DFT results

crystal, space group, case, theory, result, measured
MoCu2O4, R-3, -, r2SCAN+U, calculated smallest valence-to-conduction band separation at the same k-point 2.11 eV, -
Fe2BaN2, Ibam, -, r2SCAN meta-GGA, cell volume per atom 17.9 Å3/atom, -
pyrite-type CdS2, -, -, r2SCAN+rVV10, density 4.66 g/cm³; decomposition energy ΔEd (compound minus competing phases) 20 meV atom⁻¹; E_coh per atom 3.00 eV atom⁻¹, -
Sc3BiSe6, C2/m, -, HSE06 hybrid DFT, calculated band gap 2.31 eV, -
Cd2Mg3Sr, P6/mmm, -, r2SCAN meta-GGA, density 4.07 g/cm³; decomposition energy ΔEd (compound minus competing phases) 11 meV atom⁻¹; E_coh per atom 1.71 eV atom⁻¹; DOS(EF) 0.53 per eV per atom, -
LuCuZnAs2, Pnma, -, r2SCAN meta-GGA, cell volume per atom 18.6 Å3/atom, -
cinnabar-type HgSe, -, -, r2SCAN+rVV10, bulk modulus B0 25 GPa, HgSe (F-43m): bulk modulus 50 GPa
Ru3Ti2Sc, P-3m1, -, r2SCAN meta-GGA, density 8.20 g/cm³; decomposition energy ΔEd (compound minus competing phases) 15 meV atom⁻¹; E_coh per atom 6.13 eV atom⁻¹; DOS(EF) 0.29 per eV per atom, -
IrGe2, Fm-3m, -, "r2SCAN+rVV10, from the Fermi surface", mean plasma energy ħω_p 6.37 eV, -
NiCu5Cs2Se6, P-4m2, -, r2SCAN meta-GGA, largest atomic magnetic moment 1.02 μB; saturation magnetic polarisation Js 0.00 T; absolute DOS spin polarization at EF 0.00 %; energy of the lowest non-ferromagnetic order relative to the ferromagnetic state -4 meV per magnetic atom, -
wurtzite BP, P63mc, -, HSE06 hybrid DFT, calculated smallest valence-to-conduction band separation at the same k-point 3.62 eV, "BP (F-43m): smallest direct gap 4.25 eV (film, photo- and electroreflectance)"
CrCuS2, P63mc, -, r2SCAN+rVV10, cell volume per atom 16.1 Å3/atom, "CrCuS2 (R3m): volume 16.35 Å³/atom (300 K, diffraction)"
CuPdO2, Pmmm, -, "r2SCAN+U, with independent particles", film extinction coefficient at 365 nm 0.57; thin-film refractive index (n) at λ = 365 nm 2.39, -
ScBO3, Cmcm, temperature: 300, r2SCAN meta-GGA, c-axis lattice thermal conductivity at 300 K from the Boltzmann transport equation with r2SCAN 17.42 W/(m·K), "ScBO3 (R-3c): thermal conductivity 23 W/(m K) (along c, 300 K, absolute steady-state longitudinal heat flow)"
HfPt2O6, Pnnm, -, "r2SCAN, quasi-harmonic to first order", "r2SCAN-calculated mean Grüneisen constant at 300 K 0.82; αV BT (300 K, r²SCAN) 2.18 MPa/K", -
Sr2HfNbO6, P21/c, -, r2SCAN+rVV10, cell volume per atom 13.3 Å3/atom, -